We ran GGA-PBEsol on ordered In0.25Ga0.25Al0.5P in No. 8 (-1.5% biaxial strain parallel to (001)) and found that its lowest optical phonon at the zone centre (negative if imaginary) is 61.39 cm⁻¹, its mean electronic relative permittivity is 9.451 and its long-wavelength refractive index (mean over directions) is 3.074. When gamma-gallium monoselenide in No. 160 is calculated with PBEsol+D3(BJ) (remark: doubtful: it includes the strain energy of another functional's geometry), the energy of formation is -0.51 eV per atom. In experiments on GaSe (phase not stated), the formation enthalpy is -158.99 kJ/mol (298 K). We ran GGA-PBEsol on ordered Ta0.5Nb0.5Co2Al3 in No. 139 (remark: without LO-TO splitting) and found that its top optical phonon is 394 cm⁻¹. We ran r²SCAN on Ga5N2AsSb2 in R3m and found that its energy of formation is 0.05 eV per atom. When Ge3SeTe2 in No. 156 (under biaxial strain of +2.4% in the (0001) plane, other dimensions fixed) is calculated with PET-OMat-S (machine-learned potential) (remark: without LO-TO splitting), the top optical phonon is 173 cm⁻¹. We ran HSE on TaV2SiC4 in No. 156 (+1% biaxial strain parallel to (10-10)) and found that its density of states within about 0.2 eV of the Fermi level is 0.423 states/eV per atom, its energy relative to the unstrained cell is 2.861 meV/atom and its mean in-plane stress, positive in tension is 3.912 GPa. We ran PBE0 on α-V2O5 in Pmmn and found that its calculated smallest direct gap is 4.490 eV. In the lab, it shows a smallest direct gap of 2.3 eV (powder, diffuse reflectance). When tellurium(VI) oxide (TeO3) in No. 167 (-1.5% uniaxial strain parallel to [0001]) is calculated with GGA-PBEsol, the calculated band gap is 1.39 eV. Experimentally, unstrained TeO3 (VF3-type rhombohedral (phase I, beta-TeO3), R-3c) has a band gap of 3.25 eV (powder). We ran LDA on MnFe2Co3 in No. 123 (+2.4% biaxial strain parallel to (110)) and found that its density of states within about 0.2 eV of the Fermi level is 0.344 states/eV per atom, its spin polarisation near the Fermi level is 8.83 % and its largest spin moment on one atom is 3.420 μB. We ran GGA-PBEsol on NbRu5 in No. 189 and found that its resistivity at 300 K is 25.7 μΩ cm. We ran GGA-PBEsol on LiTaIrAl in No. 216 and found that its volume is 14.2 Å³ per atom. When NiPt5Cu4Ga2 in No. 12 (at a pressure of 8 GPa) is calculated with r²SCAN, the longest distance from Ni to its first shell of neighbours is 2.687 Å and the change in volume is -3.463 %. When GeSi5C5Sn in No. 156 (-0.8% biaxial strain parallel to (0001)) is calculated with PET-MAD-S 1.6 (machine-learned potential), the volume is 12.5 Å³ per atom. We ran PET-MAD-S 1.6 (machine-learned potential) on KCdYF6 in No. 149 and found that its lowest optical phonon at the zone centre (negative if imaginary) is 48.78 cm⁻¹. When FeCuC5N6O in No. 107 is calculated with SevenNet-l3i5+D3(BJ) (machine-learned potential) (remark: without LO-TO splitting), the top optical phonon is 2278 cm⁻¹. We ran r²SCAN on Ti2GaAl in Fm-3m and found that its density is 5.072 g/cm³, its mean distance to the nearest neighbour is 2.735 Å, its lattice constant a is 6.317 Å and its mean distance from the Ti site to its 8 nearest neighbours is 2.735 Å.